First-principles data

revPBE run on trigonal YLuO3 [P3m1], (11-20) face, 5.4 Å slab finished: E_vac − E_CBM = 0.80 eV
SevenNet-l3i5 (machine-learned potential) run on tetragonal HfCoNiSi2 [I-4m2] finished: softest optical mode frequency at q = 0 (negative if unstable) = 106.1 cm^-1
r2SCAN+rVV10 run on VCrO2Cl2, free-standing 2D crystal finished: net spin moment = 0.83 μB/atom
PBE run on beta-cobalt metal, (111) face, 16.0 Å slab finished: net spin moment = 1.64 μB/atom
PBE run on LaMn2Ge2 [I4/mmm], (101) surface, 3.8 Å film finished: electron work function = 4.47 eV
PBEsol run on orthorhombic HfSiO4 (hafnium(IV) silicate) [Cmmm], (010) face, 9.8 Å slab finished: ionization potential (IP) = 6.81 eV
PBEsol run on monoclinic TiGeSi [C2/c], (010) face, 12.5 Å slab finished: mean nearest-neighbor separation = 2.549 Å, film thickness measured between the outermost atomic centers = 11.64 Å, minimum interatomic distance = 2.514 Å
PBEsol run on rhombohedral ordered Ta0.5Nb0.5C [R-3m], neutral Nb_Ta defect, periodic cell with 28 atoms finished: average DOS within approximately ±0.4 eV of the Fermi level = 0.337 states/eV per atom
PBEsol run on orthorhombic HfNb3N4 [Imm2], neutral V_Nb defect (site 1 of 2), periodic cell with 32 atoms finished: average DOS within approximately ±0.4 eV of the Fermi level = 0.279 states/eV per atom
PBE run on YGaO3 [C2/m], (001) surface, 6.0 Å film finished: E_vac − E_CBM = 4.13 eV
PET-OMAD-S (machine-learned potential) run on rhombohedral Ti4PdPt3Sn3Si [R3m] finished: Voigt–Reuss–Hill shear modulus = 57.54 GPa, aggregate Young's modulus Y (VRH) = 152.2 GPa, maximum zone-centre phonon frequency ω_max of the modelled cell = 318.8 cm^-1, excess enthalpy over a mechanical mixture of P-43m Ti4PdPt3Sn4 and P-43m Ti4PdPt3Si4 = 10.79 meV atom⁻¹, ν (Hill average) = 0.322, polycrystalline longitudinal sound velocity = 4.829 km/s
PBE run on monoclinic Co3Ni3P2As4 [Cm], neutral Co_P defect (next to 3 Co and 2 Ni), periodic cell with 24 atoms finished: average DOS within approximately ±0.4 eV of the Fermi level = 0.579 states/eV per atom, degree of spin polarisation around EF = -19.25 %, net spin magnetic moment per cell = 3.281 μB, maximum site-projected spin moment = 1.801 μB
PBE+D3(BJ) run on monoclinic CuBr2 (copper dibromide) [C2/m], free-standing 2D crystal, 4-layer finished: cleavage energy Ecl = 0.31 J/m2
r²SCAN run on rhombohedral ordered Cd0.5Zn0.5O [R3m], P_O defect (next to 1 Cd and 3 Zn), 25% P-doped (remark: doubtful) finished: net spin magnetic moment per cell = 0.221 μB, maximum site-projected spin moment = 0.099 μB
PBE0@PBE run on tetragonal ordered Hf0.5Zr0.5O2 [I41/a] finished: calculated energy band gap = 6.98 eV
PBE+rVV10L run on cubic Nb4Co4Sn3Pb [P-43m], neutral V_Co defect, periodic cell with 24 atoms (remark: doubtful) finished: net spin magnetic moment per cell = 0.383 μB, maximum site-projected spin moment = 0.060 μB
LDA run on As2S3 [P-1], sheet, 1 layer finished: ionization potential (IP) = 5.51 eV
PBE+D3 run on tetragonal Si5C [I-4m2], (100) face, 7.1 Å slab, dangling bonds saturated with H finished: E_vac − E_CBM = 3.81 eV
PET-OMAD-S (machine-learned potential) run on Cd4Hg4TeS3Se4 [R3m] finished: heat of formation = -0.36 eV per atom
PBE0@PBE run on monoclinic SiGe2N4 [P21/m], (010) face, 6.0 Å slab finished: E_vac − E_CBM = 3.97 eV
MACE-MPA-0 (machine-learned potential) run on rhombohedral Zr2PdNiSn2 [R3m], neutral H_i defect, pure-element reservoirs, 24-atom supercell finished: defect formation enthalpy ΔHf = 0.33 eV
PBE run on monoclinic ordered Ga0.2Al0.8As0.8Sb0.2 [Cm], Ge_As defect (site 4 of 4), substituted fraction x = 1/12 finished: energy of substitution = 1.46 eV
PET-OMat-S (machine-learned potential) run on B1 scandium(III) nitride finished: mean atomic volume = 11.5 Å³/atom [measured: volume = 11.39 Å³/atom (diffraction)]
LDA run on As2Se2S, free-standing 2D crystal (remark: doubtful: it includes the strain energy of another functional's geometry) finished: mixing enthalpy ΔH_mix with respect to As2Se3 and As2S3 in the same 2D structure = -6.558 meV atom⁻¹
LDA run on cubic Ge (germanium) [Ia-3], (110) face, 4.9 Å slab, dangling bonds saturated with H finished: ionization potential (IP) = 4.96 eV
PBE run on trigonal ordered Sn0.2Si0.8C [P3m1] finished: unit cell dimension a = 3.193 Å, lattice constant c = 13.15 Å
PBE run on orthorhombic PtNi2 [Immm] (remark: doubtful: it includes the strain energy of another functional's geometry) finished: heat of formation = -0.06 eV per atom
HSE06@PBE run on monoclinic ordered Ge0.1Si0.9 [Cm], neutral Ge_Si defect (site 2 of 9), periodic cell with 30 atoms (remark: doubtful: the k-points may have missed a band edge, or a crossing of bands) finished: calculated largest energy gap near the Fermi level = 1.241 eV, calculated energy of the lowest unoccupied state relative to the highest occupied state = 1.241 eV
LDA run on trigonal Hf2SnSe6 [P-3m1], N_Se defect (site 1 of 3), substituted fraction x = 1/24 (remark: doubtful) finished: net spin magnetic moment per cell = 0.334 μB, maximum site-projected spin moment = 0.043 μB
PBEsol run on ferroelectric lithium metatantalate finished: unit cell dimension a = 5.144 Å, lattice constant c = 13.78 Å, density = 7.442 g/cm^3, mean nearest-neighbor separation = 1.945 Å, average distance from Ta to its 6 nearest neighbors = 1.990 Å [measured: a = 5.154, c = 13.776 Å (ferroelectric rhombohedral R3c, 300 K, hexagonal setting, neutron powder diffraction), density = 7.45 g/cm³ (3m, single crystal)]
r²SCAN run on monoclinic ordered CdSnAs0.5P1.5 [C2] finished: unit cell dimension a = 13.13 Å, b-axis length = 5.969 Å, lattice constant c = 5.999 Å, β (conventional cell) = 117.0 °
r²SCAN run on cubic NdB6 (neodymium hexaboride) [Pm-3m], (110) face, 8.7 Å slab finished: average DOS within approximately ±0.2 eV of the Fermi level = 0.543 states/eV per atom, degree of spin polarisation around EF = 63.14 %, maximum site-projected spin moment = 3.388 μB